Formula & Space group & System & Method & Remark & Result & lab value \\
\hline
AuSn3Sb & P21/c & (010) surface, 6.7 Å film & rev-vdW-DF2 & - & work function Φ 4.4 eV & - \\
Ru3Ir2Co5 & P3m1, #156 & - & r2SCAN & doubtful: it includes the strain energy of another functional's geometry & enthalpy of formation 0.1 eV per atom & - \\
RhCoZnSn & F-43m, #216 & (110) facet, t_film = 8.6 Å & SevenNet-0 (machine-learned potential) & - & surface energy per unit area 1.2 J/m2 & - \\
Ag2HgSiSe2Te2 & C2, #5 & Li at the Hg position, 1-in-4 replacement & r2SCAN & - & calculated maximum gap around the Fermi energy 0.469 eV; calculated gap between the highest occupied and lowest unoccupied levels 0.000 eV & - \\
CaPt3P & Pm, #6 & neutral Ca vacancy, supercell of 30 atoms & PBEsol & - & D(E) averaged from about 0.4 eV below to about 0.4 eV above E_F 0.400 states/eV per atom & - \\
Al3GaSb3As & R3m, #160 & neutral antisite Al on the As sublattice, supercell of 32 atoms & HSE06 & - & maximum spin magnetic moment on a single atom 0.112 Bohr magnetons & - \\
SbPS4 & C2221 & (110) surface, 10.9 Å film & HSE06 & doubtful: the cells may differ in a second way, such as a distortion that only some of them made, so their differences needn't come from the stated change & calculated electronic band gap 3.0 eV & - \\
ScTeS2 & P21/m & - & r2SCAN+D3(BJ) & - & lattice parameter a 3.847 Å; b lattice parameter 3.747 Å; unit-cell parameter c 11.81 Å; crystallographic density D_x 4.678 g/cm3; mean nearest-neighbour (NN) spacing 2.650 Å; Te–neighbour distance averaged over the 5 closest atoms 2.783 Å & - \\
rhombohedral perovskite potassium niobate & - & - & HSE06 & - & volume 13 Å³/atom & KNbO3 (P4mm): volume = 12.98 Å³/atom (diffraction) \\
Ca2Mg3Zn & P63/mmc & - & HSE06 & - & D(E) averaged from about 0.4 eV below to about 0.4 eV above E_F 0.477 states/eV per atom & - \\
ZrAgZn2 & Fm-3m, #225 & Al at the Zn position, 1-in-16 replacement & TM & doubtful: it includes the strain energy of another functional's geometry & energy of substitution 0.1 eV & - \\
Rb2PtTe2 & Immm & (100) surface, 6.0 Å film & HISS+SOC & doubtful & work function Φ 3.4 eV & - \\